DFT results

* Sc5GeS5, (100) film, about 11 Å thick (on the ordered crystal's own axes), with In for the outermost Sc: GGA-PBEsol (remark: doubtful) work function 5.3 eV
* SiBiTe3 in R-3, isolated sheet, 3 layers: HSE06+D3 computed smallest direct gap 1.579 eV, hole mass (harmonic mean over directions) 0.732 m_e; vs measured: bulk SiBiTe3 (R-3): band gap 0.25 eV (infrared absorption edge)
* Pt8Mn in I4/mmm, substitutional Co impurity at the Pt site (next to 1 Mn and 11 Pt), 1 in 24: r²SCAN (remark: doubtful) net spin moment of the cell 18.03 μB
* Al3InBAs5 in R3m: TASK (remark: doubtful: so small a gap may close between the k-points) computed band gap 0.1 eV